Computed values

ZrSi3CGe3 (Amm2) by DFT-PBEsol -> formation energy per atom 0.12 eV per atom
trigonal KYS$_2$ (P$\bar{3}$m1, no. 164) by DFT-PBEsol -> lowest zone-center optical phonon frequency (negative if imaginary) 82.52 cm⁻¹, ε$_∞$ (isotropic average) 4.934, mean long-wavelength refractive index 2.221, signed birefringence (n$_ε$ − n$_ω$) -0.285
monoclinic N (C2/c, no. 15), at a pressure of 4 GPa by HSE06+D3(BJ) -> theoretical bandgap 8.83 eV; vs measured: N2 (Pa-3): optical gap = 8.5 eV (film, 6 K, VUV absorption)
tetragonal LaScOs (P4/nmm, no. 129) by DFT-r2SCAN -> electrical resistivity at 300 K 45.6 μΩ·cm
TaF4 (I4/mmm), -3% biaxial strain in the (001) plane, other dimensions held by HSE06+D3(BJ) -> N(E) within ~0.2 eV of E$_F$ 0.216 states/eV per atom, strain energy 30.76 meV per atom, average of the two in-plane principal stresses (tension taken as positive) -13.37 GPa
tetragonal ordered SrMo$_2$Si$_{1.5}$Ge$_{0.5}$C (I4mm, no. 107) by DFT-r2SCAN -> N(E) within ~0.4 eV of E$_F$ 0.428 states/eV per atom, highest zone-center phonon frequency of the computed cell 704.1 cm⁻¹, mixing enthalpy with respect to P4/mmm SrMo$_2$Si$_2$C and P4/mmm SrMo$_2$Ge$_2$C -1.097 meV per atom
NiTeSe (Pmn21) by DFT-r2SCAN -> average volume per atom 20.3 Å³ per atom
monoclinic K$_2$GaScO$_4$ (P2/m, no. 10) by DFT-r2SCAN -> lowest zone-center optical phonon frequency (negative if imaginary) 119.9 cm⁻¹, ε$_∞$ (isotropic average) 3.591, mean long-wavelength refractive index 1.895